Simulation summary

BLYP+D3(BJ) gives Li3PS4 (I-42m) a mean atomic volume of 18.2 Å³/atom.
DFT-PBE predicts that K2MgFeF6 (C2/m) has a mean atomic volume of 14.1 Å³/atom.
DFT-PBE gives InGaAl2S6 (R3) a directional harmonic mean hole mass ⟨1/mh*⟩⁻¹ of 0.677 m_0.
DFT-PBEsol predicts that MnZn2S3 (I-4m2) has a volumetric mass density of 4.038 g/cm^3, an average nearest-neighbor distance of 2.321 Å, a unit cell dimension a of 3.768 Å, a unit-cell edge length c of 16.33 Å and an average distance from the Zn site to its 4 nearest neighbors of 2.318 Å.
DFT-PBEsol predicts that NaLiLa2Hf4O12 (P1) has a volumetric mass density of 7.828 g/cm^3, an average nearest-neighbor distance of 2.109 Å, a unit cell dimension a of 5.610 Å, a cell parameter along the b axis of 5.707 Å, a unit-cell edge length c of 8.042 Å and an average distance from the Hf site to its 6 nearest neighbors of 2.072 Å.
MACE-MPA-0 (machine-learned potential) gives In6PAs2Sb3 (Cm) (+0.5% (100) biaxial strain) a strain-induced change in total energy of 0.307 meV per atom and an average of the two in-plane principal stresses (tension taken as positive) of 0.366 GPa.
DFT-PBE gives CdHgS2 (P3m1) a K0 of 52 GPa.
DFT (r2SCAN) predicts that Al5P4As (I-4) has a directional harmonic mean hole mass ⟨1/mh*⟩⁻¹ of 0.348 m_0.
DFT-PBE predicts that Ga3AlN4 (Pm) has a unit cell dimension a of 5.194 Å, a cell parameter along the b axis of 3.195 Å, a unit-cell edge length c of 5.532 Å, a volumetric mass density of 5.284 g/cm^3, an average nearest-neighbor distance of 1.935 Å and a β angle of the conventional unit cell of 90.04 degrees.
PET-OMAD-S (machine-learned potential) predicts that WMoN2 (P3m1) (uniaxial strain ∥ [11-20]: -0.5%) has a mean atomic volume of 11.5 Å³/atom.
DFT (LDA) predicts that Ti2RuIrO8 (Cmm2) (-3% uniaxial strain along [010], other dimensions held) has a net magnetic moment μ of 0.00 μB per atom.
GFN1-xTB (tight binding) predicts that CoNi3Si8 (Cmmm) has a mean atomic volume of 14.5 Å³/atom.
PBEsol+D3 gives Tl2Al2SSe3 (P3m1) (uniaxial strain ∥ [1-100]: -2.4%) (remark: doubtful) an electron effective mass of 0.09 m_0.
DFT (r2SCAN) gives wurtzite AlN (P6_3mc) a directional harmonic mean hole mass ⟨1/mh*⟩⁻¹ of 0.704 m_0.
PET-MAD-S 1.6 (machine-learned potential) predicts that Na2AgSn (P6_3/mmc) (uniaxial strain ∥ [0001]: +1.5%) has a mean atomic volume of 26.0 Å³/atom.
optB86b-vdW gives a two-dimensional crystal of WTe2 (under an in-plane biaxial strain of -1%) a strain-induced change in total energy of 2.603 meV per atom and an avg. in-plane σ2D (tension > 0) of -1.153 N/m.
DFT-PBEsol predicts that InGaN2 (R3m) (-0.5% uniaxial strain along [0001]) has a strain-induced change in total energy of 0.312 meV per atom and an axial stress under uniaxial loading (tensile positive) of -1.391 GPa.
AM05 gives HfZrO4 (R-3m) (at 1.5 GPa) a directional harmonic mean hole mass ⟨1/mh*⟩⁻¹ of 0.701 m_0.
PBE+D3(BJ) gives Nb4SSe7 (P3m1) (-1% (0001) biaxial strain) a unit cell dimension a of 3.369 Å, a unit-cell edge length c of 24.44 Å, a volumetric mass density of 6.612 g/cm^3, an average nearest-neighbor distance of 2.562 Å, a minimum distance from Nb to its nearest neighbors of 2.461 Å and a maximum first-shell Nb–neighbour separation r_max of 2.593 Å.
Experimentally, P3N5 (Imm2) has a volume of 9.25 Å³/atom (diffraction). DFT-PBE gives γ-P3N5 (Imm2) a mean atomic volume of 9.7 Å³/atom.
PBE+D3(BJ) predicts that TaWS3Se (P3m1) (+2% (0001) biaxial strain) has a unit cell dimension a of 3.320 Å, a unit-cell edge length c of 12.17 Å, a volumetric mass density of 7.718 g/cm^3, an average nearest-neighbor distance of 2.472 Å, a minimum distance from Ta to its nearest neighbors of 2.455 Å and a maximum first-shell Ta–neighbour separation r_max of 2.589 Å.
DFT-PBEsol predicts that a sheet of TaIrTe4 (remark: doubtful: the k-points may have missed a band edge, or a crossing of bands) has a valence band maximum below the vacuum level of 4.27 eV.
Stillinger-Weber (force field) gives CdZnSeTe (Pmm2) (-2.4% (100) biaxial strain) (remark: without LO-TO splitting) a highest-frequency Γ mode without LO–TO splitting of 302 cm^-1.
DFT-PBEsol gives In2NAs (P3m1) (+0.5% (0001) biaxial strain) a strain component in the direction normal to (0001) of -0.353 %.